compound; space group; case; functional; remark; result; experiment
SiGe8C; R3m, rhombohedral; -; MACE-MPA-0 (machine-learned potential); without LO-TO splitting; highest optical phonon frequency at Γ 469 cm-1; -
platinum selenide Pt2Se3; R-3m, rhombohedral; -; r2SCAN+rVV10; -; calculated bandgap energy 0.0 eV; -
C20H14N2; P-1, triclinic; at 3 gigapascals; HSE06+D3; -; V/N 8 Å^3/atom; C20H14N2 (P-1) at ambient pressure: volume = 9.23 Å³/atom (293 K, diffraction)
Y3Sc3P2As3Sb; Cm, monoclinic; -; DFT (r2SCAN); doubtful: it includes the strain energy of another functional's geometry; heat of formation -1.6 eV/atom; -